Computed values

trigonal ordered Hf0.5Ti0.5Se2 (space group P-3m1, No. 164), neutral vacant Hf site, relative to the pure elements, supercell of 24 atoms | PET-OMat-S (machine-learned potential) (remark: doubtful: it includes the strain energy of another functional's geometry) | E_form: 6.48 eV
tetragonal IrPtCu2Al8 (space group P422, No. 89) | GGA-PBE | atomic volume: 15.6 Å^3/atom
cubic YRh3C (space group Pm-3m, No. 221), neutral vacant C site, 40-atom supercell | PBE0 (remark: doubtful) | total spin magnetic moment of the cell: 0.250 μ_B | maximum local spin moment: 0.007 μ_B
tetragonal BaSrRuSnO6 (space group I-4, No. 82) | GGA-PBE | DOS near EF (about ±0.4 eV): 0.344 states/eV per atom | near-EF spin polarization: -80.76 % | maximum local spin moment: 1.390 μ_B | E_mix (ref. Sr2RuSnO6 and Ba2RuSnO6, both I4/m): 9.155 meV/atom
CuGaO2 (space group Pna21), (100) surface, 13.3 Å film | GGA-PBEsol | EA: 4.82 eV
orthorhombic ordered Sn0.5Ge0.5O2 (010) (space group Cmmm, No. 65), thickness t = 13.3 Å | PBE+D3 | EA: 6.78 eV
triclinic AgAl3 (space group P-1, No. 2), neutral antisite Al on the Ag sublattice, 32-site supercell, μ_Ag at the Ag-rich limit | GGA-PBE | E_form: 0.04 eV
tetragonal MnAuIn4 (space group I422, No. 97) | GGA-PBE (remark: doubtful) | unit-cell edge length c: 5.555 angstrom
tetragonal CaN2 (space group I4/mmm, No. 139), C on the N site, doped with 10% carbon | r²SCAN | cell length a: 3.604 angstrom | unit-cell edge length c: 5.999 angstrom | mean distance between the dopant and the closest atom: 1.205 angstrom | relative change in mean atomic volume: 1.974 %
FeSi-type AuBe (001), thickness t = 9.3 Å | r²SCAN+D3(BJ)-ATM | DOS near EF (about ±0.2 eV): 0.250 states/eV per atom
trigonal Ga3Al3N5P (space group P3m1, No. 156), C on the N site (site 3 of 5), substitution level 1/15 | r²SCAN | DOS near EF (about ±0.4 eV): 0.041 states/eV per atom
rhombohedral ordered Cd0.2Zn0.8S (11-20) (space group R3m, No. 160), thickness t = 7.7 Å | RPBE | IP: 6.06 eV
MnNi3, (111) film, about 8 Å thick | WC | magnetic moment per atom: 1.27 μ_B/atom
GeBiSb3Te7 (space group P3m1), neutral Sb interstitial, 36-atom cell, from the pure elements | PET-OMat-S (machine-learned potential) (remark: doubtful: it includes the strain energy of another functional's geometry) | E_form: 1.86 eV
ScGe2SbTe5 (space group P3m1), neutral Sc-on-Sb antisite, 36-atom cell, from the pure elements | SevenNet-0 (machine-learned potential) (remark: doubtful: it includes the strain energy of another functional's geometry) | E_form: -2.11 eV
orthorhombic CdHgZnTe3 (space group Imm2, No. 44) | GLLB-SC | electron band mass: 0.05 m₀
B1 ZrN | GGA-PBEsol | DOS near EF (about ±0.4 eV): 0.328 states/eV per atom | arithmetic mean of the Voigt and Reuss shear moduli: 159.1 GPa | E_VRH: 399.0 GPa | second-order elastic constant C11: 579.8 GPa | second-order elastic constant C12: 115.4 GPa | second-order elastic constant C44: 123.0 GPa [experiment: shear modulus = 153 GPa (rock salt, average shear modulus), Young's modulus = 510 GPa (fcc), C11 = 471 GPa (rock salt), C12 = 88 GPa (295 K, neutron scattering), C44 = 138 GPa (rock salt)]
cubic Li3Pb (space group Fm-3m, No. 225), Bi on the Pb site, substitution level 1/8 | GGA-PBEsol | DOS near EF (about ±0.4 eV): 0.316 states/eV per atom
monoclinic TiGe2O6 (001) (space group C2, No. 5), thickness t = 17.6 Å | GGA-PBE | IP: 8.13 eV
orthorhombic ordered GaP0.25As0.75 (space group Pmm2, No. 25), neutral antisite As on the P sublattice, relative to the pure elements, supercell of 32 atoms | r²SCAN (remark: doubtful: it includes the strain energy of another functional's geometry) | E_form: 0.11 eV
trigonal ordered W0.5Mo0.5N (space group P3m1, No. 156) | GGA-PBEsol | ΔEf: -0.53 eV/atom
orthorhombic RbO (100) (space group Immm, No. 71), thickness t = 8.3 Å | r²SCAN | average nearest-neighbour interatomic distance: 2.125 angstrom | film thickness (nucleus to nucleus): 6.240 angstrom | minimum distance between any two atoms: 1.517 angstrom
trigonal ordered In0.5Ga0.5Se (space group P-3m1, No. 164), two-dimensional (2D) nanosheet, 4 monolayers | r²SCAN+D3(BJ) | EA: 4.27 eV
Al3Co (space group Pm-3m) | GGA-PBE | DOS near EF (about ±0.4 eV): 0.418 states/eV per atom | arithmetic mean of the Voigt and Reuss shear moduli: 60.79 GPa | E_VRH: 157.2 GPa | max. Γ phonon freq. (computed cell): 393.6 cm-1 | mixing energy relative to Al and Co in the Fm-3m structure: -212.9 meV/atom | Poisson's ratio (Voigt–Reuss–Hill average): 0.293